At the DFT-r2SCAN level, an O_Cl center (site 2 of 4) in BaMgF₂Cl₂ in Cm (1 out of 8) (remark: doubtful: it includes the strain energy of another functional's geometry) shows a substitutional energy of 2.00 eV.
According to MACE-MPA-0 (machine-learned potential), CoCu2 in C2/m has a formation energy from the elements of 0.11 eV per atom.
At the RPBE level, the (110) surface of ZrSSe in Imma (10.7 Å film) (remark: doubtful: it includes the strain energy of another functional's geometry) shows a surface formation energy of 0.34 J m-2.
According to DFT-r2SCAN, a S_As center (site 4 of 4) in Ga₃Al₂PAs₄ in R3m (25% S substitution) has a lattice parameter along the a axis of 4.036 angstrom, a lattice constant c of 47.23 angstrom, a mean dopant–neighbour distance over the 4 closest atoms of 2.382 angstrom and a change in cell volume per atom of -0.342 %.
According to PBE+D3(BJ), TiPb₂S₆ in P-3m1 has a lattice parameter along the a axis of 3.682 angstrom and a lattice constant c of 16.83 angstrom.
According to DFT-PBEsol, a Pb_Ni center in 1T-nickel ditelluride (1 out of 9) has a lattice parameter along the a axis of 3.928 angstrom, a lattice constant c of 5.214 angstrom, a mean dopant–neighbour distance over the 6 closest atoms of 2.917 angstrom and a change in cell volume per atom of 6.089 %.
At the DFT-PBE level, lead bromide (PbBr₂) in P4₂/mnm shows a calculated smallest direct gap of 2.666 eV. Measurements on PbBr2 (Pnma) find a band gap of 4.1 eV (8 K, two-photon excitation spectroscopy).
At the DFT (LDA) level, Ni₆AlSi in P4/mmm shows a lattice parameter along the a axis of 3.459 angstrom, a lattice constant c of 6.900 angstrom, a crystal density of 8.190 g cm⁻³, an average nearest-neighbor distance of 2.418 angstrom and an average nearest-neighbor distance around Al (CN = 12) of 2.467 angstrom.